Simulation summary

PW91 gives N4Ti3Zr [I4/mmm] a density of states N(E) averaged over approximately E_F ± 0.4 eV of 0.429 states/eV per atom.

PBE gives Pb6Se5Te [P3m1] a density of 6.445 g/cm^3, a mean distance to the closest neighbouring atom of 3.055 angstrom, an a-axis length of 5.304 angstrom, a cell parameter along the c axis of 18.67 angstrom and an average distance from the Pb site to its 4 nearest neighbors of 3.066 angstrom.

PBE predicts that Mg4P8SiSn3 [P3m1] has a density of 3.069 g/cm^3, a mean distance to the closest neighbouring atom of 2.419 angstrom, an a-axis length of 8.204 angstrom, a cell parameter along the c axis of 6.768 angstrom and a mean distance between the P site and its first-shell neighbors of 2.468 angstrom.

PBEsol predicts that NaLi3H4 [Pmmm] (-1.5% biaxial strain in the (100) plane) has a volume per atom of 9 Å³/atom.

HSE06 gives Ge3Si [P-6m2] (-2% uniaxial strain along [0001]) (remark: doubtful: the step to a band edge, which was taken from another method's bands, may not hold here) a calculated band gap of 0.7 eV.

MACE-MPA-0 (machine-learned potential) gives AlLaN8Sc6 [Pmm2] (remark: without LO-TO splitting) a highest optical phonon frequency at Γ of 630 1/cm.

PET-OMAD-S (machine-learned potential) gives MoN2Ta [P3m1] a lowest ω_opt(Γ) (< 0 if imaginary) of 52.59 1/cm.

PBEsol gives Al5InN6 [R3] an E_form of -1.2 eV/atom.

PBE predicts that Al4As5Ga [R3m] (+3.6% biaxial strain in (0001), no Poisson relaxation) has a mean distance to the closest neighbouring atom of 2.511 angstrom, a shortest As–neighbor distance in the first coordination shell of 2.505 angstrom and a longest As–X distance (X = first-shell neighbor) of 2.561 angstrom.

SevenNet-l3i5 (machine-learned potential) gives AlAsGa2Sb2 [P3m1] ((0001) in-plane biaxial strain of +1%) (remark: without LO-TO splitting) a highest optical phonon frequency at Γ of 311 1/cm.

Experimentally, Al2Se3 (phase not stated) has a formation enthalpy of -135 kcal/mol (298 K). r2SCAN gives aluminium selenide [P6_1] (remark: doubtful: it includes the strain energy of another functional's geometry) an E_form of -1.0 eV/atom.

rVV10 gives CrMoO6 [P2_1/m] an E_form of -1.9 eV/atom.

MACE-MPA-0 (machine-learned potential) gives AgCoGe2 [Pmn2_1] a volume per atom of 17 Å³/atom.

r2SCAN predicts that Al3C4Ta2 [P6_3/mmc] ((11-20) in-plane biaxial strain of +1%) has a volume per atom of 11 Å³/atom.

r2SCAN gives Ru2TaV [P4/mmm] ((001) in-plane biaxial strain of -2.25%) (remark: doubtful) a longest Ru–X distance (X = first-shell neighbor) of 2.993 angstrom.

r²SCAN+D3(BJ)-ATM gives Ta3WSi8 [C2] a calculated band gap of 0.0 eV.

LDA+U predicts that HfTiO4 [R-3m] has a harmonic average of the effective mass of holes over crystal directions of 0.661 m_e.

rVV10 gives Ge3S2SeSn3Te3 [Cm] an a-axis length of 7.336 angstrom, a lattice parameter b of 12.71 angstrom, a cell parameter along the c axis of 7.709 angstrom, a density of 5.359 g/cm^3, a mean distance to the closest neighbouring atom of 2.831 angstrom and an interaxial angle β in the conventional cell of 108.5 degrees.

Experiment gives unstrained LiF (Fm-3m) a volume of 8.17 Å³/atom (diffraction). r2SCAN predicts that lithium fluoride ((001) in-plane biaxial strain of +1%) has a volume per atom of 8 Å³/atom.

Experiment gives CsO (Immm) a = 4.322 Å (experimental cell quoted beside DFT, on the paper's own axes). Experiment gives CsO (orthorhombic, Immm) at ambient pressure a density of 4.7 g/cm³. PBE predicts that caesium peroxide [Immm] (under 4 GPa pressure) has an a-axis length of 4.155 angstrom, a lattice parameter b of 6.274 angstrom, a cell parameter along the c axis of 7.389 angstrom, a density of 5.135 g/cm^3, a mean distance to the closest neighbouring atom of 2.200 angstrom and a shortest Cs–neighbor distance in the first coordination shell of 2.892 angstrom.

Measurements on unstrained CrTe (NiAs type, P63/mmc) find an ordered moment of 2.45 μB (for Cr). PBEsol predicts that NiAs-type chromium(II) telluride [P6_3/mmc] ((11-20) in-plane biaxial strain of +2.4%) has a density of states N(E) averaged over approximately E_F ± 0.2 eV of 0.687 states/eV per atom, a spin polarisation of the electronic states near the Fermi level of 37.58 %, a maximum local spin moment of 3.161 Bohr magnetons, an energy relative to the unstrained structure of 4.372 meV atom⁻¹ and a half-trace of the in-plane stress tensor (compression negative) of 1.674 GPa.

GFN1-xTB (tight binding) gives GeN4Si2 [Pm] ((100) in-plane biaxial strain of -2.4%) a calculated band gap of 4.0 eV.

Experiment gives AlN (P63mc) a shear modulus of 130 GPa, a Young's modulus of 350 GPa (typical value), a C11 of 390 GPa (hexagonal, single crystal, extracted by fitting measured SAW data, surface acoustic wave velocities), a C12 of 140 GPa (hexagonal, single crystal, extracted by fitting measured SAW data, surface acoustic wave velocities), a C13 of 98.9 GPa (single crystal, ultrasonic pulse-echo) and a C33 of 395 GPa (hexagonal, single crystal, 298 K). MACE-MPA-0+D3(BJ) (machine-learned potential) gives aluminium nitride a Hill-averaged shear modulus G_H of 108.0 GPa, a Hill-averaged Young's modulus of 269.5 GPa, an elastic tensor component C11 of 373.9 GPa, an elastic tensor component C12 of 139.7 GPa, an elastic tensor component C13 of 98.37 GPa and an elastic tensor component C33 of 237.2 GPa.

CHGNet 0.3.0 (machine-learned potential) gives a sheet of HfSnSeS3 (-1% uniaxial strain along a shortest lattice vector) an energy relative to the unstrained structure of 0.296 meV atom⁻¹ and a uniaxial membrane stress (negative in compression) of -0.240 N/m.

LDA predicts that NbO5Ta [Pm] (remark: doubtful) has a calculated band gap of 1.8 eV.

MEAM (force field) gives MnCoNi2 [Pmmm] (-1.6% biaxial strain in the (001) plane) (remark: not the ground state) an energy relative to the unstrained structure of 5.929 meV atom⁻¹ and a half-trace of the in-plane stress tensor (compression negative) of -5.276 GPa.

PBEsol gives SnGeSi4 [Imm2] (-2.25% biaxial strain in the (001) plane, other dimensions held) an energy relative to the unstrained structure of 13.75 meV atom⁻¹ and a half-trace of the in-plane stress tensor (compression negative) of -4.485 GPa.

HSE06 predicts that a sheet of Bi2Sb2SeS3Te2 has a calculated minimum vertical band gap of 1.781 eV.

PET-MAD-S 1.6 (machine-learned potential) predicts that Si4TiZr [F222] has a volume per atom of 15 Å³/atom.

As measured, Si (P63/mmc) has a highest zone-centre phonon of 516 cm⁻¹ (4-layer polytype, powder, Raman at room temperature). SevenNet-l3i5 (machine-learned potential) gives hexagonal diamond elemental silicon [P6_3/mmc] (remark: without LO-TO splitting) a highest optical phonon frequency at Γ of 417 1/cm.

PBEsol gives CHfTa [P3m1] a density of states N(E) averaged over approximately E_F ± 0.2 eV of 0.959 states/eV per atom and a ⟨v_F⟩ of 2.938 10⁵ m/s.

PBEsol predicts that Ca2O6TiZr [P4/mmm] has a volume per atom of 13 Å³/atom.